Computed values

According to HSE06, Sr3AlAs3 (Cmce) has a mean atomic volume of 28.8 Å3/atom. In experiments on it, the volume is 28.48 Å³/atom (200 K, diffraction).
At the r²SCAN level, titanium monoselenide (Pnma, no. 62) shows a mean atomic volume of 17.7 Å3/atom. In experiments on it, the volume is 17.56 Å³/atom (diffraction).
According to r2SCAN+U, NaCuSO4F (C2/c, no. 15) has a mean atomic volume of 11.6 Å3/atom.
According to r²SCAN, La3Se4 (I-43d) has a mean atomic volume of 26.9 Å3/atom. In the lab, it shows a volume of 26.45 Å³/atom (diffraction).
According to r2SCAN+rVV10, CaFeC (P4/nmm) has a mean atomic volume of 16.0 Å3/atom.
According to r²SCAN, CuMn2B2 (P4/mbm, no. 127) has a mean atomic volume of 9.4 Å3/atom.
At the r²SCAN level, Tl7Pr (Fm-3m, no. 225) (non-spin-polarized) shows a mean atomic volume of 29.0 Å3/atom.
At the r²SCAN level, CaZnOS (P63mc) shows a mean atomic volume of 17.3 Å3/atom.
According to r²SCAN, Ta5N6 (P63/mcm, no. 193) has a mean atomic volume of 11.0 Å3/atom. Experiment gives it a volume of 10.92 Å³/atom (diffraction).
At the r²SCAN level, InV2O6 (P-1) shows a mean atomic volume of 11.4 Å3/atom.
At the r2SCAN+rVV10 level, TiMg6O8 (Fm-3m, no. 225) shows a mean atomic volume of 9.9 Å3/atom.
At the r²SCAN level, Pb2Ag3K2O6 (P-31m, no. 162) shows a mean atomic volume of 16.9 Å3/atom.